Simulation summary

We ran r²SCAN on Pb5SnSe6 (P-3m1) (+2% uniaxial strain along [0001]) and found that its calculated band gap is 0.32 eV. We ran HSE06 on AgAl2CuTe4 (P1, triclinic) and found that its calculated minimum direct band gap is 0.788 eV. We ran LDA on RhSn4 (P3121) (at 2 GPa) and found that its mean density of states in a window of roughly ±0.4 eV centred on E_F is 0.322 states/eV per atom. We ran MGGAC on CaSiN2 (P4/nmm) and found that its median energy of optical excitations is 9.119 eV. We ran PBEsol on Mo3S2Se6Ti (P3m1, trigonal) and found that its mean density of states in a window of roughly ±0.4 eV centred on E_F is 0.162 states/eV per atom. When Hg3Se4Sn3Te2 (C2/m, monoclinic) is calculated with PET-OMAD-S (machine-learned potential), the Voigt–Reuss–Hill shear modulus is 19.70 GPa, the Young's modulus (Voigt–Reuss–Hill average) is 52.93 GPa, the polycrystalline Poisson's ratio ν (Hill average) is 0.343, the polycrystalline P-wave velocity is 3.177 km s⁻¹, the transverse acoustic velocity v_T in polycrystalline form is 1.552 km s⁻¹ and the Debye temperature from elastic constants is 175.5 K. When IrMnO4 (P2/m, monoclinic) (+1% biaxial strain in the (100) plane) is calculated with HSE06 (remark: doubtful), the calculated band gap is 0.00 eV. When coesite (silicon dioxide) (+1.6% biaxial strain in the (010) plane, other dimensions held) is calculated with non-SCC DFTB (tight binding), the strain-induced change in total energy is 5.355 meV/atom and the average of the two in-plane principal stresses (tension taken as positive) is 4.846 GPa. When PtRh2Sc3 (P4/mmm, tetragonal) (-1% biaxial strain in the (001) plane) is calculated with PBEsol (remark: doubtful: the k-mesh, or the interpolation on it, may be too coarse), the mean density of states in a window of roughly ±0.2 eV centred on E_F is 0.435 states/eV per atom, the strain-induced change in total energy is 2.462 meV/atom and the average of the two in-plane principal stresses (tension taken as positive) is -2.390 GPa. We ran r²SCAN on cubic BaZrO3 (Pm-3m) and found that its lattice parameter a is 4.205 Å, its ρ is 6.176 g cm⁻³, its mean distance to the closest neighbouring atom is 2.277 Å, its shortest bond length from Zr to its first coordination sphere is 2.103 Å and its longest center-to-vertex distance in the Zr coordination polyhedron is 2.103 Å. When it is measured, a = 4.193 Å (cubic perovskite) and the density is 6.26 g/cm³ (cubic, theoretical (X-ray) density). When PdSi (palladium monosilicide) (Pm-3m, cubic) is calculated with r²SCAN, the V/N is 14.0 A^3/atom. As measured, PdSi (Pnma) has a volume of 14.51 Å³/atom (diffraction). We ran mBEEF on Au8Fe3 (C2/m, monoclinic) (spins ferromagnetic) and found that its magnetic moment is 0.91 μB/atom. We ran PBEsol on AgBa2GaO4 (P4/mmm, tetragonal) (remark: doubtful) and found that its orientationally averaged effective hole mass (harmonic average) is 1.288 m₀. We ran HSE06 on AlCFeSc2 (P4/mmm, tetragonal) and found that its elastic stiffness coefficient c33 is 383.6 GPa, its elastic stiffness coefficient c44 is 96.32 GPa, its polycrystalline Poisson's ratio ν (Hill average) is 0.226, its polycrystalline P-wave velocity is 7.969 km s⁻¹, its transverse acoustic velocity v_T in polycrystalline form is 4.741 km s⁻¹ and its Debye temperature from elastic constants is 636.1 K. When HgPb3Te4 (P4/mmm, tetragonal) (at 2 GPa) is calculated with PBEsol, the reflectivity R(λ = 589 nm) is 66.74 %, the refractive index at 193 nm is 1.357 and the extinction coefficient at 193 nm is 1.870. We ran r2SCAN+D3(BJ) on NbPt2SSe5 (P3m1, trigonal) (at 2 GPa) and found that its mean density of states in a window of roughly ±0.2 eV centred on E_F is 0.297 states/eV per atom. We ran PBEsol on Ba2GeSiSr2 (Imma, orthorhombic) and found that its formation energy is -0.31 eV/atom. When CdO6Sc2Sn (R3, rhombohedral) (+1% uniaxial strain along [0001], other dimensions held) is calculated with HSE06, the E_onset (α = 10 μm⁻¹) is 5.235 eV, the reflectivity R(λ = 589 nm) is 11.25 %, the refractive index at 589 nm is 2.009, the extinction coefficient at 589 nm is 0.000, the refractive index at 193 nm is 2.631 and the extinction coefficient at 193 nm is 0.548. When inverse spinel magnesium orthotitanate (Imma, orthorhombic) (-1.5% biaxial strain in the (010) plane) is calculated with PBEsol, the calculated minimum direct band gap is 2.767 eV. When FeAu (R-3m) is calculated with LDA, the magnetic moment is 1.44 μB/atom. When TiAu4 (I4/m) (-1.5% uniaxial strain along [110]) is calculated with PBEsol (remark: doubtful: the average over energy may be far from the value at the Fermi level itself, and can even change the other way), the mean density of states in a window of roughly ±0.2 eV centred on E_F is 0.703 states/eV per atom. When AgAlSiTe4 (I-4, tetragonal) (+0.8% uniaxial strain along [001]) is calculated with HSE06, the mean transverse strain ε_trans is -0.303 %. When CuEr2O4 (I4/mmm, tetragonal) is calculated with PBEsol+DMFT, the largest local d moment surviving at long times in the paramagnet is 0.239 μB, the highest instantaneous on-site magnetic moment of the d electrons is 0.800 μB and the quasiparticle mass enhancement 1/Z is 2.121. When Al3Nb2Ni (P6_3/mmc, hexagonal) (-2.4% biaxial strain in the (10-10) plane) is calculated with MACE-MPA-0 (machine-learned potential), the V/N is 14.6 A^3/atom. We ran HSEsol on a 2D sheet of Nb2S2SeTe and found that its calculated band gap is 0.00 eV. When Cr2Nb6Sn (Imm2, orthorhombic) is calculated with WC, the mean density of states in a window of roughly ±0.2 eV centred on E_F is 1.052 states/eV per atom. We ran r2SCAN+SOC on As2CsFe2 (I4/mmm, tetragonal) and found that its magnetic moment is 0.47 μB/atom. When Al3Mo2 (I4/mmm, tetragonal) (at 6 GPa) is calculated with r²SCAN, the dilatation ΔV/V is -3.557 %. When Ba2In4IrPt (Amm2, orthorhombic) (-1% uniaxial strain along [010]) is calculated with PBEsol, the V/N is 25.4 A^3/atom. When AlNiTcTi (F-43m, cubic) (on the lattice of TiTcPtAl) is calculated with sX-LDA (remark: doubtful), the calculated band gap is 0.00 eV. We ran HSE12 on MgCd3S4 (R3m) and found that its calculated minimum direct band gap is 2.788 eV. When VTiTaGe3 (Imm2) (at 5 GPa) is calculated with optB88-vdW, the mean density of states in a window of roughly ±0.2 eV centred on E_F is 0.820 states/eV per atom.